Calculated properties

In experiments on C10H6Cl2CuI4N2 (P-1), a = 6.679, b = 8.508, c = 8.869 Å (single crystal, 293 K, single-crystal X-ray diffraction, on the paper's own axes). With r2SCAN+D3(BJ), we obtain for C10H6Cl2CuI4N2 [P-1, triclinic] a cell parameter a of 6.599 angstrom, a unit cell dimension b of 8.433 angstrom, a c lattice constant of 8.864 angstrom, a volumetric mass density of 2.994 g/cm3 and an average nearest-neighbor distance of 1.440 angstrom.
In experiments on C4N5S3 (P-1), a = 4.446, b = 8.407, c = 9.671 Å (single crystal, 293 K, single-crystal X-ray diffraction, on the paper's own axes). With r2SCAN+D3(BJ), we obtain for C4N5S3 [P-1] a cell parameter a of 4.154 angstrom, a unit cell dimension b of 8.401 angstrom, a c lattice constant of 9.912 angstrom, a volumetric mass density of 2.193 g/cm3 and an average nearest-neighbor distance of 1.427 angstrom.
Calculations on KCN5O2 [Cc, monoclinic] (-1.5% biaxial strain parallel to (001)) with HSE06 hybrid DFT yield a cell parameter a of 11.40 angstrom, a unit cell dimension b of 5.133 angstrom, a c lattice constant of 8.927 angstrom, a volumetric mass density of 1.952 g/cm3, an average nearest-neighbor distance of 1.453 angstrom and a shortest C–neighbor distance in the first coordination shell of 1.326 angstrom.
Calculations on LiNaK4B2P4 [Cm, monoclinic] (under an applied pressure of 2 GPa) with r2SCAN meta-GGA yield a cell parameter a of 11.80 angstrom, a unit cell dimension b of 4.811 angstrom, a c lattice constant of 11.69 angstrom, a volumetric mass density of 1.915 g/cm3, an average nearest-neighbor distance of 2.349 angstrom and a shortest B–neighbor distance in the first coordination shell of 1.755 angstrom.
With r2SCAN+D3(BJ), we obtain for WMoNb2S6Se2 [P1, triclinic] (-3% biaxial strain parallel to (001)) a cell parameter a of 6.217 angstrom, a unit cell dimension b of 6.385 angstrom, a c lattice constant of 6.581 angstrom, a volumetric mass density of 6.208 g/cm3, an average nearest-neighbor distance of 2.427 angstrom and a shortest Nb–neighbor distance in the first coordination shell of 2.425 angstrom.
Calculations on GeSiCSn [I212121] (-1% uniaxial strain along [010]) with HSE06 hybrid DFT yield a cell parameter a of 5.172 angstrom, a unit cell dimension b of 5.290 angstrom, a c lattice constant of 10.36 angstrom, a volumetric mass density of 5.424 g/cm3, an average nearest-neighbor distance of 2.127 angstrom and a shortest C–neighbor distance in the first coordination shell of 1.931 angstrom.
Calculations on Sn2VSe6 [C2/m, monoclinic] (ε_[010] = +3%, uniaxial) with r2SCAN+D3(BJ) yield a cell parameter a of 19.65 angstrom, a unit cell dimension b of 3.816 angstrom, a c lattice constant of 5.858 angstrom, a volumetric mass density of 5.764 g/cm3, an average nearest-neighbor distance of 2.618 angstrom and a shortest V–neighbor distance in the first coordination shell of 2.530 angstrom.
With r2SCAN meta-GGA, we obtain for BiRuNaSbO6 [R3, rhombohedral] (+1.2% biaxial strain parallel to (0001)) a cell parameter a of 5.495 angstrom, a c lattice constant of 15.22 angstrom, a volumetric mass density of 6.891 g/cm3, an average nearest-neighbor distance of 2.081 angstrom, a shortest Na–neighbor distance in the first coordination shell of 2.264 angstrom and a maximum first-shell Na–neighbour separation r_max of 2.264 angstrom.
Calculations on IrCoPbO6 [P312] with r2SCAN meta-GGA yield a cell parameter a of 5.081 angstrom, a c lattice constant of 4.842 angstrom, a volumetric mass density of 8.501 g/cm3 and an average nearest-neighbor distance of 1.932 angstrom.
With HSE06 hybrid DFT, we obtain for CaSrO2 [P-3m1, trigonal] (P-3m1 site ordering, fraction of unlike pairs = 25%) a cell parameter a of 3.427 angstrom, a c lattice constant of 12.03 angstrom, a volumetric mass density of 4.335 g/cm3 and an average nearest-neighbor distance of 2.476 angstrom.
With HSE06+D3, we obtain for Sn2PtS6 [C2/m] (-1.5% biaxial strain in the (001) plane) a cell parameter a of 13.16 angstrom, a unit cell dimension b of 3.554 angstrom, a c lattice constant of 8.593 angstrom, a volumetric mass density of 5.350 g/cm3, an average nearest-neighbor distance of 2.446 angstrom and a shortest Sn–neighbor distance in the first coordination shell of 2.529 angstrom.
Experiment gives unstrained Mg3P2 (cubic, anti-Mn2O3 type, Ia-3) a density of 2.06 g/cm³. With HSE06 hybrid DFT, we obtain for Mg3P2 [C2/m] (-1.6% biaxial strain in the (001) plane) a cell parameter a of 15.46 angstrom, a unit cell dimension b of 3.923 angstrom, a c lattice constant of 9.738 angstrom, a volumetric mass density of 2.310 g/cm3, an average nearest-neighbor distance of 2.514 angstrom and a shortest Mg–neighbor distance in the first coordination shell of 2.437 angstrom.
With GGA-PBEsol, we obtain for MnCuSrGe2 [I-4m2, tetragonal] a cell parameter a of 4.209 angstrom, a c lattice constant of 10.44 angstrom, a volumetric mass density of 6.309 g/cm3, an average nearest-neighbor distance of 2.622 angstrom, a shortest Mn–neighbor distance in the first coordination shell of 2.463 angstrom and a maximum first-shell Mn–neighbour separation r_max of 2.463 angstrom.
Measurements on BaBiO3 (C2/m) find a = 6.182, b = 6.136, c = 8.663 Å (monoclinic distorted perovskite, ceramic, 300 K, X-ray powder diffraction, on the paper's own axes). Measurements on BaBiO3 (orthorhombic) find a density of 7.88 g/cm³. With r2SCAN meta-GGA, we obtain for monoclinic BaBiO3 [C2/m] a cell parameter a of 10.65 angstrom, a unit cell dimension b of 6.156 angstrom, a c lattice constant of 6.214 angstrom, a volumetric mass density of 7.881 g/cm3, an average nearest-neighbor distance of 2.261 angstrom and an angle β between the conventional lattice vectors a and c of 125.3 deg.
With r2SCAN meta-GGA, we obtain for CuAg8 [C2/m, monoclinic] (+3% biaxial strain parallel to (100)) a cell parameter a of 9.603 angstrom, a unit cell dimension b of 2.949 angstrom, a c lattice constant of 12.21 angstrom, a volumetric mass density of 9.909 g/cm3, an average nearest-neighbor distance of 2.782 angstrom and a shortest Cu–neighbor distance in the first coordination shell of 2.672 angstrom.
With r2SCAN meta-GGA, we obtain for CrVCaB6 [Imm2, orthorhombic] (+0.8% biaxial strain parallel to (001)) a cell parameter a of 3.077 angstrom, a unit cell dimension b of 6.740 angstrom, a c lattice constant of 8.242 angstrom, a volumetric mass density of 4.038 g/cm3, an average nearest-neighbor distance of 1.964 angstrom and a shortest V–neighbor distance in the first coordination shell of 2.164 angstrom.